First-principles data

Crystal; Symmetry; System; Functional; Remark; Result; expt.
LiMnNiSn; F-43m; -; r2SCAN; -; average volume per atom 14 A^3/atom; -
Tl2Nb4O11; C2/c; -; HSE06; -; calculated energy band gap 3.1 eV; -
monoclinic VO2; P21/c; -; r2SCAN+U; -; average volume per atom 10 A^3/atom; volume = 9.84 Å³/atom (diffraction)
β-Cu3Fe4V6O24; -; -; r2SCAN+U; -; average volume per atom 12 A^3/atom; volume = 12.48 Å³/atom (diffraction)
SiOS3; P31; -; r2SCAN; -; bulk elastic modulus 5 GPa; -
MgBe2S3; Cmc21; -; HSE06; -; calculated energy band gap 5.1 eV; -
PtN2; Pa-3; (100) surface; the study of adsorption in HSE06+D4 (starting from r2SCAN's structures); at this coverage; H* adsorption energy ΔE_ads (hybrid DFT, HSE06+D4) 0.26 eV; -
In2Zr6C3Se6; P63/m; -; r2SCAN; -; "theoretical density 6.10 g/cc; decomposition energy ΔEd (compound minus competing phases) 72 meV atom⁻¹; energy of cohesion 5.67 eV/atom; DOS(EF) 0.20 per eV per atom"; -
Ba2SF2; P-3m1; -; HSE06; -; "calculated minimum direct band gap 4.61 eV; calculated Eg (with SOC) 4.40 eV"; -
Bi3Ga5O12; Ia-3d; neutral Ga vacancy; r2SCAN; -; total magnetic moment change ΔM upon vacancy formation 1 Bohr magnetons; -
PtAg; P-6m2; -; PBEsol; -; "theoretical density 16.06 g/cc; decomposition energy ΔEd (compound minus competing phases) 13 meV atom⁻¹; DOS(EF) 0.41 per eV per atom"; -
Sc10Zr5Ru10Ag9Si; I4; -; r2SCAN; -; "theoretical density 7.87 g/cc; decomposition energy ΔEd (compound minus competing phases) 86 meV atom⁻¹; energy of cohesion 5.12 eV/atom; DOS(EF) 0.30 per eV per atom"; -
Hf(CN2)2; Pbcn; -; r2SCAN; -; formation energy -0.6 eV/atom; -
NiPt3Si4; Pmn21; -; r2SCAN; -; average volume per atom 14 A^3/atom; -
AgTiTa6S14; P63/m; -; r2SCAN; -; formation energy -1.2 eV/atom; -
Na4P2Se6; P21/c; -; the study of doping limits (r2SCAN+rVV10, against HSE06's band edges); -; "E_pin(p-type) − E_VBM 0.94 eV; E_CBM − E_pin for n-type doping 0.88 eV; lower of the two doping limits, each measured into the gap from its band edge 0.88 eV"; -
Mg3ZnInGa7Te16; P-4; -; r2SCAN; -; net magnetic moment μ 0.0 μB per atom; -
KRh2GeAs; Cmcm; -; r2SCAN; -; formation energy -0.6 eV/atom; -
LuNi; Pm-3m; (1 1 0)-oriented surface, without spin polarization; r2SCAN; -; E_vac − EF 3.5 eV; -
ullmannite-type PdSbSe; -; (1 0 0)-oriented surface; RPBE; -; E_vac − EF 4.6 eV; -
Na3AuAl4Si8O24; P2; -; HSE06; -; calculated Eg (with SOC) 4.07 eV; -
K3CaHP2O8; C2/m; -; r2SCAN; -; "theoretical density 2.77 g/cc; decomposition energy ΔEd (compound minus competing phases) -28 meV atom⁻¹; energy of cohesion 4.98 eV/atom"; -
Li7Sr4CuSi4O16; P-4; -; r2SCAN; -; bulk elastic modulus 99 GPa; -
HfMnBi; P4/nmm; -; r2SCAN; -; formation energy 0.0 eV/atom; -
Co4(TeO6)(TeO3); P-3; -; r2SCAN+U+rVV10; -; average volume per atom 12 A^3/atom; -
NbNi6Be; Pm-3m; -; r2SCAN; -; bulk elastic modulus 219 GPa; -
In12AlP13; R3; -; HSE06; -; calculated energy band gap 1.6 eV; -
NiTi2S4; C2/m; (101) surface; r2SCAN; -; E_vac − EF 4.8 eV; -
Ba4Sr5Mn8TiO27; R3m; -; r2SCAN+U; -; formation energy -2.6 eV/atom; -
Mn4CoGe3; P-31m; -; r2SCAN; -; "theoretical density 7.45 g/cc; decomposition energy ΔEd (compound minus competing phases) 23 meV atom⁻¹; energy of cohesion 3.84 eV/atom; DOS(EF) 0.35 per eV per atom"; -
NbVO2F6; Cm; -; r2SCAN+rVV10; -; average volume per atom 12 A^3/atom; -
PdRuSbTe3; Pm; -; r2SCAN+rVV10; -; average volume per atom 24 A^3/atom; -